DFT results

AlGaNSb (P3m1, no. 156) / r²SCAN (remark: doubtful) / mean magnitude of the group velocity on the Fermi surface: 5.388 10⁵ m/s
AgB2Br8Ni (P-3m1, no. 164) / PBEsol (remark: doubtful: the average over energy may be far from the value at the Fermi level itself, and can even change the other way) / density of states N(E) averaged over approximately E_F ± 0.4 eV: 0.257 states/eV per atom
MgPbSnTe3 (P3m1, no. 156) / r²SCAN / mean atomic volume: 31.3 Å³/atom
Ag2CuNTe4 (P-42c, no. 112) / HSEsol / density of states N(E) averaged over approximately E_F ± 0.4 eV: 0.256 states/eV per atom
AgAl3Ba2Mg4 (P-4m2, no. 115) / PBEsol / density of states N(E) averaged over approximately E_F ± 0.2 eV: 0.626 states/eV per atom
Cr3Si (Fm-3m, no. 225) / MACE-MPA-0 (machine-learned potential) / isotropic shear modulus μ (Hill approximation): 66.05 GPa / VRH Young's modulus: 179.4 GPa / elastic stiffness c11: 287.2 GPa / elastic stiffness c12: 172.2 GPa / elastic stiffness c44: 72.46 GPa / Poisson's ratio (Voigt–Reuss–Hill average): 0.358; vs measured: Cr3Si (Pm-3n): shear modulus 137 GPa, Young's modulus 351 GPa, Poisson's ratio 0.286
CsPrS2 (R-3m, no. 166), at 1 GPa / PBEsol / magnetic moment: 0.50 Bohr magnetons per atom
Al2N2TaTi3 (P-3m1, no. 164), -1% uniaxial strain along [11-20] / r²SCAN / density of states N(E) averaged over approximately E_F ± 0.4 eV: 0.364 states/eV per atom / strain energy per atom: 1.343 meV/atom / uniaxial tensile stress (negative in compression): -3.116 GPa
Hg3S5Zn2 (Cm, no. 8), on the lattice of Hg3Zn2Se5 / r²SCAN / calculated direct gap E_g,dir: 0.343 eV
AgEuFTe (P4/nmm, no. 129) / PBEsol / magnetic moment: 1.75 Bohr magnetons per atom
C8H10 (Pbca, no. 61), -3% biaxial strain in the (100) plane / r2SCAN+D3(BJ) (remark: doubtful: two programs disagree under rVV10) / mean atomic volume: 8.9 Å³/atom; vs measured: unstrained C8H10 (Pbca): volume 9.77 Å³/atom (150 K, diffraction)
MnAu5 (Pmmn) / LDA / calculated band-gap energy: 0.00 eV